First-principles data

## LiPt7 (Fm-3m), +0.8% uniaxial strain along [110]
r2SCAN results
cell volume per atom: 14.9 Å^3/atom
lab value: unstrained LiPt7 (Fm-3m): volume 14.41 Å³/atom (diffraction)

## GeSi3O8 (P2/m)
HSE06 results
calculated Eg^dir: 5.781 eV

## ReMoW2S8 (Pmm2)
GFN1-xTB (tight binding) results
remark: doubtful: it relaxed to a cell whose proportions differ from the given one's by over 8%
bulk elastic modulus: 56 GPa

## anatase TiO2 (I41/amd), +2% uniaxial strain along [001]
PBE results
remark: without LO-TO splitting
highest optical phonon frequency at Γ: 610 cm-1
lab value: unstrained TiO2 (anatase, I41/amd): highest zone-centre phonon 639 cm⁻¹ (powder, Raman)

## Bi3Sb (R3m), +1.5% biaxial strain in the (0001) plane
PBEsol results
lattice strain perpendicular to the (0001) planes: -1.741 %

## CoFeSi4 (R-3m), at 15 GPa
optB88-vdW results
density of states N(E) averaged over approximately EF ± 0.2 eV: 0.551 states/eV per atom

## MnNd2O4 (I4/mmm)
SevenNet-0 (machine-learned potential) results
remark: doubtful: it relaxed to a cell whose proportions differ from the given one's by over 8%
cell volume per atom: 14.5 Å^3/atom

## In2AlGaTe6 (P1)
PBE0@PBE results
calculated band gap: 1.99 eV

## Au2Ti (I4/mmm), -0.8% biaxial strain in the (001) plane
r2SCAN results
magnetic moment: 0.19 μ_B/atom

## Heusler Co2FeGe (Fm-3m)
PBEsol results
ρ: 8.998 g/cm^3
mean nearest-neighbour (NN) spacing: 2.453 Å
a-axis lattice constant: 5.666 Å
mean bond length between the Ge site and its 8 nearest neighbours: 2.453 Å
lab value: a = 5.751 Å (polycrystal, XRD)

## InAgB2C2 (P-3m1)
PET-OMat-S (machine-learned potential) results
cell volume per atom: 11.4 Å^3/atom

## zinc blende indium antimonide, -0.5% uniaxial strain along [111]
r2SCAN results
strain energy per atom: 0.169 meV/atom
axial stress under uniaxial loading (tensile positive): -0.326 GPa